Simulation summary

B1 barium selenide | DFT-HSE06 | unit-cell parameter a 6.635 Å; vs lab value: a = 6.6 Å
B1 potassium iodide | vdW-DF2 | unit-cell parameter a 7.163 Å; vs lab value: a = 7.05 Å (298 K)
YSi₂ (yttrium disilicide) (space group P6/mmm) | PBE+D3 | unit-cell parameter a 4.054 Å | c-axis length 3.886 Å; vs lab value: a = 3.85, c = 4.14 Å (diffraction)
scheelite-type PWO (space group I4₁/a) | DFT-r2SCAN | unit-cell parameter a 5.482 Å | c-axis length 12.029 Å; vs lab value: a = 5.45, c = 12.03 Å (H0_4)
MnP-type palladium monogermanide | AM05 | unit-cell parameter a 5.738 Å | unit-cell edge length b 3.536 Å | c-axis length 6.206 Å; vs lab value: a = 5.782, b = 3.481, c = 6.259 Å (diffraction, on the paper's own axes)
rock-salt EuTe (space group Fm-3m) | DFT-r2SCAN | unit-cell parameter a 6.547 Å; vs lab value: a = 6.598 Å (298.15 K)
BaMnF4 (space group Cmc21) | BLYP | unit-cell parameter a 4.284 Å | unit-cell edge length b 15.619 Å | c-axis length 6.126 Å; vs lab value: a = 4.22 Å (on the paper's own axes)
rock-salt hafnium monocarbide | PBE+D3 | unit-cell parameter a 4.620 Å; vs lab value: a = 4.635 Å
Br₂Hg₃Se₂ (space group C2/m) | DFT-PBEsol | unit-cell parameter a 17.371 Å | unit-cell edge length b 9.349 Å | c-axis length 9.947 Å | beta 90.90 deg; vs lab value: a = 17.529, b = 9.408, c = 9.775 Å (on the paper's own axes)
Na₂SiO₃ (sodium metasilicate) (space group Cmc2₁) | r2SCAN+D4 | unit-cell parameter a 10.484 Å | unit-cell edge length b 6.048 Å | c-axis length 4.781 Å; vs lab value: a = 10.43, b = 6.02, c = 4.81 Å (diffraction, on the paper's own axes)
Ba2TiO4 (space group P21/c) | SCAN | unit-cell parameter a 6.130 Å | unit-cell edge length b 7.667 Å | c-axis length 11.867 Å | beta 117.55 deg
marcasite-type RuAs2 (space group Pnnm) | optB88-vdW | unit-cell parameter a 5.482 Å | unit-cell edge length b 6.253 Å | c-axis length 3.024 Å; vs lab value: a = 5.428, b = 6.183, c = 2.969 Å (diffraction, on the paper's own axes)
HoVO4 (space group I41/amd) | revPBE+D3 | unit-cell parameter a 7.115 Å | c-axis length 6.281 Å; vs lab value: a = 7.06, c = 6.25 Å (diffraction)
kagome Bi₅CsTi₃ | RPBE | unit-cell parameter a 5.879 Å | c-axis length 10.500 Å
wolframite nickel(II) tungstate | DFT (LDA) | unit-cell parameter a 4.450 Å | unit-cell edge length b 5.541 Å | c-axis length 4.848 Å | beta 89.83 deg; vs lab value: a = 4.599, c = 4.907 Å (monoclinic wolframite, diffraction, on the paper's own axes)
NdVO₄ (neodymium vanadate) (space group I4₁/amd) | SCAN | unit-cell parameter a 7.337 Å | c-axis length 6.424 Å; vs lab value: a = 7.331, c = 6.436 Å (zircon, powder XRD Rietveld)
chalcanthite (CuSO₄·5H₂O) | HSE06+D3 | unit-cell parameter a 5.935 Å | unit-cell edge length b 6.005 Å | c-axis length 10.710 Å | interaxial angle alpha 77.37 deg | beta 82.54 deg | lattice angle γ 72.74 deg; vs lab value: a = 5.968, b = 6.096, c = 10.637 Å (single crystal, 100 K, single-crystal X-ray diffraction, on the paper's own axes)
AlCe₃ (space group P6₃/mmc) | r2SCANh | unit-cell parameter a 7.111 Å | c-axis length 5.440 Å; vs lab value: a = 7.04, c = 5.451 Å (α, hexagonal)
Bi2WO6 (space group Pca21) | r2SCANh | unit-cell parameter a 5.469 Å | unit-cell edge length b 16.544 Å | c-axis length 5.495 Å; vs lab value: a = 5.441, b = 16.44, c = 5.47 Å (298 K, powder XRD, on the paper's own axes)
Hg₃Te₄Tl₂ (space group C2/c) | r2SCAN0 | unit-cell parameter a 13.043 Å | unit-cell edge length b 7.355 Å | c-axis length 14.300 Å | beta 116.58 deg
C14 Fe₂Sc | HSEsol | unit-cell parameter a 5.063 Å | c-axis length 8.135 Å; vs lab value: a = 4.954, c = 8.104 Å (powder, energy-dispersive XRD at zero pressure)
cubic Laves phase HfZn₂ | DFT-PBEsol | unit-cell parameter a 7.233 Å; vs lab value: a = 7.32 Å (experimental value quoted from Drašner and Blažina)
Pb2V2O5(SeO3)2 (space group P-1) | SCAN | unit-cell parameter a 6.838 Å | unit-cell edge length b 7.173 Å | c-axis length 9.840 Å | interaxial angle alpha 96.64 deg | beta 93.44 deg | lattice angle γ 95.56 deg
KH₃Se₂O₆ (potassium trihydrogen selenite) (space group Pbcn) | vdW-DF3-opt2 | unit-cell parameter a 15.920 Å | unit-cell edge length b 6.146 Å | c-axis length 6.280 Å